Computed values

We ran PBEsol on La2NiZn in No. 38 (under biaxial strain of +3% in the (001) plane, other dimensions fixed) (remark: without LO-TO splitting) and found that its ω_max(Γ) is 163 cm⁻¹. When ordered K0.5Rb1.5PdH2 in No. 38 (ε = -2.4% along [010], all other strain components zero) is calculated with TASK, the calculated Eg^dir is 2.485 eV. When Mg2CdHgTe4 in P3m1 is calculated with SevenNet-l3i5+D3(BJ) (machine-learned potential), the lowest q = 0 optical phonon frequency ν_opt (minus sign if imaginary) is 17.86 cm⁻¹. We ran N12 on TiPdGe in No. 189 (uniaxial strain ε = +0.5% along [11-20]) and found that its DOS within ~0.2 eV of EF is 0.488 states/eV per atom, its E_strain is 0.150 meV per atom and its tension-positive uniaxial stress is 0.809 GPa. We ran PBEsol on 10H-carborundum in No. 156 (+1% isotropic strain within the (10-10) plane) and found that its cell volume per atom is 10.5 Å³ per atom. Measurements on unstrained SiC (P3m1) find a volume of 10.34 Å³/atom (diffraction). We ran HSEsol on β-mercuric sulfide (uniaxial strain ε = +0.5% along [001]) and found that its calculated Eg^dir is 0.329 eV, its E_strain is 0.099 meV per atom and its tension-positive uniaxial stress is 0.252 GPa. As measured, HgS (F-43m) has an optical gap of 0.54 eV (film, absorption edge from transmission and reflection). When BeHg3S4 in No. 121 is calculated with r²SCAN+D3(BJ)-ATM, the E_form is -0.50 eV atom⁻¹. We ran PET-OMat-S (machine-learned potential) on TiGaAs in No. 129 and found that its lowest q = 0 optical phonon frequency ν_opt (minus sign if imaginary) is 77.76 cm⁻¹. We ran r2SCAN on TaAlN in No. 129 and found that its crystal density is 9.367 g/cm^3, its avg. NN distance rNN is 2.308 angstrom, its lattice parameter along the a axis is 2.926 angstrom, its c-axis lattice parameter is 9.191 angstrom and its mean radius of the first coordination shell around the aluminum site is 2.650 angstrom. We ran r2SCAN on In3NAs2 in No. 156 and found that its cell volume per atom is 23.8 Å³ per atom. When PbGe3Si in Imm2 is calculated with r2SCAN, the lowest q = 0 optical phonon frequency ν_opt (minus sign if imaginary) is 32.94 cm⁻¹. We ran PBEsol on Ba3Cu2Cd2As4 in No. 164 and found that its crystal density is 6.363 g/cm^3, its avg. NN distance rNN is 2.789 angstrom, its lattice parameter along the a axis is 4.384 angstrom, its c-axis lattice parameter is 16.68 angstrom and its mean distance d_avg of the 3 nearest atoms from the Cu site is 2.531 angstrom. We ran DSH+SOC on InGa6P7 in No. 160 and found that its calculated Eg^dir is 2.115 eV. When ordered SrZn1.5Cd0.5O3 in No. 5 is calculated with r²SCAN+D3(BJ) (remark: doubtful: it includes the strain energy of another functional's geometry), the E_form is -2.02 eV atom⁻¹. When MnGaAl in No. 131 is calculated with PBEsol, the magnetic moment is 0.42 μB per atom. When Y3RhAl3Ge2 in P-62m is calculated with HSE06, the calculated energy band gap is 0.00 eV. When PdNiIn in No. 129 is calculated with PBEsol (remark: doubtful: the cell is unstable against strain in DFT), the stiffness matrix element C11 is 165.3 GPa, the stiffness matrix element C12 is 122.1 GPa, the stiffness matrix element C13 is 113.8 GPa, the stiffness matrix element C33 is 222.3 GPa and the stiffness matrix element C44 is -38.58 GPa. When Pd3Au in No. 139 (-1.5% isotropic strain within the (100) plane) is calculated with r2SCAN, the c-axis lattice parameter is 7.801 angstrom, the crystal density is 13.86 g/cm^3, the avg. NN distance rNN is 2.756 angstrom, the smallest first-neighbour distance of gold is 2.766 angstrom, the longest center-to-vertex distance in the Au coordination polyhedron is 2.817 angstrom and the strain perpendicular to the (100) plane is 2.494 %. We ran optB88-vdW on BaSrAsI in No. 160 and found that its electron band mass is 0.48 m₀. When ordered La3Sn0.5Si0.5C in No. 225 is calculated with HSE06, the highest Γ-point phonon frequency of the simulation cell is 408.3 cm⁻¹, the Poisson's ratio νH in the Hill approximation is 0.220, the longitudinal wave speed cL in a polycrystal is 4.649 km s⁻¹, the isotropic aggregate VS is 2.786 km s⁻¹ and the Debye temperature derived from elastic moduli is 303.3 K. When Sr2SnO3Se in No. 40 is calculated with evGW0@r²SCAN, the calculated Eg^dir is 4.205 eV. When Ti3NbW2Al2 in No. 107 is calculated with PBEsol, the DOS within ~0.4 eV of EF is 0.613 states/eV per atom, the shear modulus (VRH average) is 69.83 GPa, the isotropic Young's modulus in the Voigt–Reuss–Hill (VRH) scheme is 183.2 GPa, the highest Γ-point phonon frequency of the simulation cell is 342.0 cm⁻¹, the ΔE_mix vs. P4/mmm Ti2WAl and P4/mmm Nb2WAl is -16.79 meV per atom and the Poisson's ratio νH in the Hill approximation is 0.312. We ran HSE06 on BeZnS2 in No. 115 (uniaxial strain ε = +1.5% along [001]) and found that its calculated Eg^dir is 4.264 eV. We ran MGGAC on TlInS2 in R3m and found that its electron band mass is 0.33 m₀.